First-principles data

Compound, Space group, System, expt., Theory, Result
NbTaC₂, P6₃/mmc, nonmagnetic calculation, -, r2SCAN meta-GGA, volumetric mass density 11.10 g/cm^3; cohesive energy of the solid 8.00 eV per atom; electronic density of states at the Fermi level N(EF) 0.224 per eV per atom
NiFeSb₆, Pn-3, -, "Fe0.5Ni0.5Sb3 (alloy, CoAs3 type, Im-3): density = 7.411 g/cm³ (powder, directly measured, not X-ray density); NiFeSb6 (alloy, Im-3): band gap = 0.16 eV (approximate)", r2SCANh, theoretical smallest direct gap 0.25 eV; volumetric mass density 7.55 g/cm^3; energy relative to the most stable decomposition products 31 meV per atom
K2Cr4O13, P21/c, "(110) surface, no spin", -, r2SCAN meta-GGA, E_surf 0.2 J/m^2
MgTl₂S₂, Ibam, -, -, HSE06 hybrid DFT, theoretical electronic band gap 2.0 eV
NbSnS₂, R-3m, (01-12) face, -, r2SCAN+rVV10, E_surf 0.5 J/m^2
Al₂₇Co₆La₂, R-3m, -, -, r2SCAN meta-GGA, bulk modulus B 93 GPa
Cr₄O₅F₂, P1, -, -, r2SCAN+U+rVV10, largest atomic magnetic moment 2.40 μ_B; Js 0.00 T; energy change from FM to the most stable non-FM ordering -38 meV per magnetic atom
Cs2AgNbTe4, Fddd, -, -, r2SCAN+rVV10, ΔEf -0.8 eV per atom
Mg7Be8Sn16GeP32, P-4, -, -, r2SCANh, total magnetic moment per atom 0.0 μB/atom
Rh₆Na₁₁KF₃₆, P1, -, -, r2SCAN meta-GGA, volumetric mass density 3.40 g/cm^3; energy relative to the most stable decomposition products 5 meV per atom; cohesive energy of the solid 3.81 eV per atom
Ru(N2)2(CN)2, Fmm2, -, -, r2SCAN meta-GGA, ΔEf 0.1 eV per atom
Ra9Hg2Se9, Cmcm, -, -, r2SCAN+rVV10, shear modulus of elasticity 19 GPa; E 48 GPa
half-Heusler SnInLi, F-43m, (110) face, -, r2SCAN meta-GGA, E_vac − EF 3.8 eV
SnHg₃Mg₁₂Te₁₆, P-4m2, nonmagnetic calculation, -, HSEsol, theoretical electronic band gap 0.4 eV
Zr₂Sc₂N₃, C2/m, (201) face, -, r2SCAN meta-GGA, E_vac − EF 3.2 eV
PdMgTe, F-43m, -, -, DFT (PBEsol), bulk modulus B 86 GPa